First-principles data

DFT (PBEsol) run on AgIn2 (space group R3m, rhombohedral) (remark: doubtful: it includes the strain energy of another functional's geometry) finished: heat of formation = 0.1 eV per atom
PBE+U run on AgCuNi2O4 (space group P63/mmc, hexagonal) finished: heat of formation = -0.9 eV per atom
PBE+D3(BJ) run on InS (space group Fm-3m) finished: heat of formation = -0.5 eV per atom; vs experiment: InS (Pnnm): formation enthalpy = -138.1 kJ/mol, or -0.7157 eV/atom (298.15 K)
SevenNet-l3i5 (machine-learned potential) run on HfZrN2 (space group C2/m, monoclinic), C2/m-ordered finished: heat of formation = -1.8 eV per atom
optB86b-vdW run on WGeSi2O8 (space group Pmmm, orthorhombic) (remark: doubtful: it includes the strain energy of another functional's geometry) finished: heat of formation = -2.2 eV per atom
PW91 run on Hf3Si3P8 (space group Imm2, orthorhombic) (remark: doubtful: it includes the strain energy of another functional's geometry) finished: heat of formation = -0.3 eV per atom
PET-MAD-S 1.6 (machine-learned potential) run on AgCuSn (space group I4/mmm, tetragonal) finished: heat of formation = 0.1 eV per atom
PET-MAD-S 1.6 (machine-learned potential) run on Ta3V7Si6 (space group P-62m, hexagonal) finished: heat of formation = -0.6 eV per atom
PET-OMat-S (machine-learned potential) run on NaLiPd6 (space group C2/m, monoclinic) finished: heat of formation = -0.1 eV per atom
DFT (PBE) run on beta-Si3N4 (space group P63/m, hexagonal), relaxed from P63/m (remark: doubtful: it includes the strain energy of another functional's geometry) finished: heat of formation = -1.1 eV per atom; vs experiment: formation enthalpy = -828 kJ/mol (powder, 298.15 K, fluorine combustion calorimetry)
DFT-LDA run on Hf2MoTi2N5 (space group Imm2, orthorhombic) (remark: doubtful: it includes the strain energy of another functional's geometry) finished: heat of formation = -2.0 eV per atom
rSCAN run on Pb2HfTiO6 (space group P4/mmm) (remark: doubtful: it includes the strain energy of another functional's geometry) finished: heat of formation = -2.7 eV per atom